{"compound": "La2PdAs (lanthanum palladium arsenide)", "space_group": "Cmcm, orthorhombic", "system": "(001) facet, thickness t = 6.5 Å", "method": "HSEsol", "workfunction [eV]": 3.0}
{"compound": "ZrTe (zirconium monotelluride)", "space_group": "P4/nmm, tetragonal", "system": "isolated sheet, 2-layer slab", "method": "DFT-LDA", "workfunction [eV]": 3.8}
{"compound": "Pd3Au2AgSn6", "space_group": "C2/m", "system": "(100) surface, 19.8 Å film", "method": "HISS", "workfunction [eV]": 4.5}
{"compound": "In2Te (indium telluride)", "space_group": "C2/m, monoclinic", "system": "(001) facet, thickness t = 18.5 Å", "method": "DFT (PBEsol)", "workfunction [eV]": 4.3}
{"compound": "Mg-Rh-Cu compound Mg3RhCu2", "space_group": "P-3m1, trigonal", "system": "(10-10) facet, thickness t = 11.4 Å", "method": "BEEF-vdW", "workfunction [eV]": 3.8}
{"compound": "ScAu2Si (scandium gold silicide)", "space_group": "Cmcm, orthorhombic", "system": "(001) facet, thickness t = 10.4 Å", "method": "DFT (PBEsol)", "workfunction [eV]": 4.9}
{"compound": "MnSi2", "space_group": "I4/mmm", "system": "(001) surface, 3.7 Å film", "method": "HISS", "remark": "doubtful", "workfunction [eV]": 4.9}
{"compound": "simple hexagonal graphite (carbon)", "system": "isolated sheet, 4-layer slab", "method": "r²SCAN+rVV10", "remark": "doubtful", "workfunction [eV]": 4.3, "experiment": "C (graphene monolayer, P63/mmc): work function = 4.4 eV (monolayer, UPS)"}
{"compound": "Rh5Cu", "space_group": "P4/mmm", "system": "(101) surface, 10.4 Å film", "method": "HSE06 hybrid DFT", "workfunction [eV]": 4.6}
{"compound": "Ni-Cu-Zn compound Ni4Cu3Zn", "space_group": "I4/mmm, tetragonal", "system": "(100) facet, thickness t = 4.0 Å", "method": "r²SCAN+rVV10", "remark": "doubtful: the cells may be in different spin or electronic states, so their differences needn't come from the stated change", "workfunction [eV]": 4.8}
{"compound": "Pt-Pd compound Pt5Pd4", "space_group": "Immm, orthorhombic", "system": "(010) facet, thickness t = 4.1 Å", "method": "r2SCAN meta-GGA", "workfunction [eV]": 5.1}
{"compound": "Ti-Co-Ga compound Ti2CoGa", "space_group": "P4/mmm, tetragonal", "system": "(110) facet, thickness t = 7.8 Å", "method": "AM05", "workfunction [eV]": 3.8}
{"compound": "Hf-Ti-Bi compound HfTiBi", "space_group": "Pnma, orthorhombic", "system": "(100) facet, thickness t = 10.9 Å", "method": "r²SCAN+SOC", "workfunction [eV]": 3.1}
{"compound": "V-W compound V8W", "space_group": "I4/mmm, tetragonal", "system": "(101) facet, thickness t = 8.5 Å", "method": "DFT (PBEsol)", "workfunction [eV]": 4.0}
{"compound": "Co-Zn compound Co4Zn", "space_group": "I4/m, tetragonal", "system": "(110) facet, thickness t = 11.8 Å", "method": "HSE06 hybrid DFT", "remark": "doubtful: the cells may be in different spin or electronic states, so their differences needn't come from the stated change", "workfunction [eV]": 3.7}
{"compound": "LaScAl2", "space_group": "P4/mmm", "system": "(110) surface, 10.0 Å film", "method": "HSE06 hybrid DFT", "workfunction [eV]": 2.9}
{"compound": "Sc-Fe-Ag compound Sc2FeAg", "space_group": "P4/mmm, tetragonal", "system": "(110) facet, thickness t = 4.4 Å", "method": "rMS-RPBEl", "remark": "doubtful", "workfunction [eV]": 2.8}
{"compound": "InBi (indium bismuthide)", "space_group": "P4/nmm, tetragonal", "system": "(101) facet, thickness t = 10.4 Å", "method": "DFT (PBEsol)", "workfunction [eV]": 4.0}
{"compound": "Mg-Ga compound MgGa", "space_group": "Cmcm, orthorhombic", "system": "(001) facet, thickness t = 10.3 Å", "method": "TM", "workfunction [eV]": 4.2}
{"compound": "Sr-Pt-Sn compound Sr2PtSn6", "space_group": "P-3m1, trigonal", "system": "(0001) facet, thickness t = 12.0 Å", "method": "DFT (PBEsol)", "workfunction [eV]": 4.4}
{"compound": "Sr-Zn-Ga compound Sr3Zn3Ga", "space_group": "P-1, triclinic", "system": "(110) facet, thickness t = 8.4 Å", "method": "DFT (PBEsol)", "workfunction [eV]": 2.5}
{"compound": "VMoRu", "space_group": "P4/nmm", "system": "(100) surface, 7.5 Å film", "method": "HSE06 hybrid DFT", "workfunction [eV]": 3.8}
{"compound": "Cr-Al compound CrAl2", "space_group": "I4_1/amd, tetragonal", "system": "(001) facet, thickness t = 5.8 Å", "method": "r2SCAN meta-GGA", "workfunction [eV]": 4.5}
{"compound": "Zr-Ti-Co-Pd compound ZrTiCoPd", "space_group": "P4mm, tetragonal", "system": "(110) facet, thickness t = 4.2 Å", "method": "HISS", "workfunction [eV]": 3.7}